DFT results

Within DFT-PBEsol, ordered Zr0.5Ti0.5O2 [C2/m, no. 12] (-0.5% biaxial strain in the (001) plane) is found to have a theoretical band gap of 2.61 eV. Experimentally, unstrained Zr0.5Ti0.5O2 (alloy, Pbcn) has a band gap of 3.65 eV (diffuse reflectance at room temperature).